Compound & Symmetry & System & Functional & Remark & Calculated minimum direct energy gap [eV] & experimental value \\
\hline
Hf2SnS6 & C2/m & 2D form, 2-layer & HSE06@PBE & - & 2.498 & - \\
wurtzite indium phosphide (11-20) & - & 6.2 Å slab & HSE06@PBE & - & 2.116 & InP (P63mc): band gap = 1.42 eV (nanostructure, 300 K, photoluminescence) \\
C & Fd-3m & (111) surface, 10.3 Å film, hydrogen-capped & PBE0@PBE & - & 4.077 & bulk C (Fd-3m): smallest direct gap = 7.3 eV (ultraviolet reflectance with Kramers-Kronig analysis) \\
Cd2ZnTe3 & I-4m2 & - & LDA+U & - & 0.773 & - \\
CSi2 & Imm2 & (100) surface, 9.7 Å film & r2SCAN & - & 0.892 & - \\
Ga3P2As (11-20) & P3m1 & 5.8 Å slab & LDA & - & 0.537 & - \\
GeSi5 (100) & I-4m2 & film thickness: 5.9 Å, termination: H & PBE & - & 1.484 & - \\
cuprous oxide (111) & Pn-3m & 9.9 Å slab & PBE+U & - & 0.704 & bulk Cu2O (cuprite, Pn-3m): band gap = 2.17 eV \\
InScO3 & R3c & - & LDA & - & 2.606 & - \\
Ca3S2Se & P-6m2 & - & HSE06@PBE & - & 3.758 & - \\
ordered In0.5Ga0.5Se & Cm & 2D form, 1 ML & HSE06@PBE & - & 2.783 & - \\
rutile SnO2 & P42/mnm & (100) surface, 9.6 Å film & HSE06@PBE & - & 2.981 & bulk SnO2 (rutile, P42/mnm): band gap = 3.6 eV (direct, low temperature) \\
2H-GaCuO2 & - & - & r2SCAN+D3(BJ)-ATM & - & 2.231 & GaCuO2 (Pna21): band gap = 1.47 eV (powder, diffuse reflectance absorption edge) \\
tungsten sulfoselenide & C2/m & - & PBE+D3(BJ) & - & 1.391 & WSeS (alloy, P63/mmc): optical gap = 1.77 eV (1 layer, micro-photoluminescence peak) \\
ordered Mg0.25Zn0.75O (010) & Amm2 & 7.9 Å slab & PBE & doubtful: the gap is so narrow that the bands may be crossed or inverted & 0.082 & Mg0.25Zn0.75O (alloy, P63mc): band gap = 3.83 eV (film, optical absorption) \\
ScVAs2Cl2 & Pm & - & HSE06 & - & 1.082 & - \\
GaSe & P-6m2 & - & PBE+D3(BJ) & - & 0.787 & smallest direct gap = 2.13 eV (ε, single crystal, 4.2 K, magneto-optical absorption) \\
rutile germanium dioxide (110) & - & 9.4 Å slab & revPBE+D3(BJ) & - & 1.443 & bulk GeO2 (rutile, P42/mnm): optical gap = 5.35 eV (direct-allowed transition) \\
CuPt-ordered GaP0.5As0.5 (11-20) & - & 3.9 Å slab & PBE & - & 1.931 & GaP0.5As0.5 (alloy, F-43m): smallest direct gap = 2.04 eV (polycrystal, 1e+17 carriers per cm³, 300 K, electroreflectance) \\
ordered Sn0.25Si0.75 (11-20) & R3m & film thickness: 8.1 Å, termination: H & HSE06 & - & 1.803 & - \\
CaZn3O4 (010) & Amm2 & 11.8 Å slab & HSE06@PBE & doubtful: the cells may differ in a second way, such as a distortion that only some of them made, so their differences needn't come from the stated change & 3.070 & - \\
Bi2Te3 & R-3m & sheet, 2 layers & AM05 & - & 0.594 & bulk Bi2Te3 (R-3m): smallest direct gap = 0.18 eV \\
Pb3S2Se & P-3m1 & - & PBE & - & 0.269 & - \\
alpha-germanium monosulfide & - & - & GLLB-SC & - & 1.965 & smallest direct gap = 1.6 eV (single crystal, room-temperature absorption) \\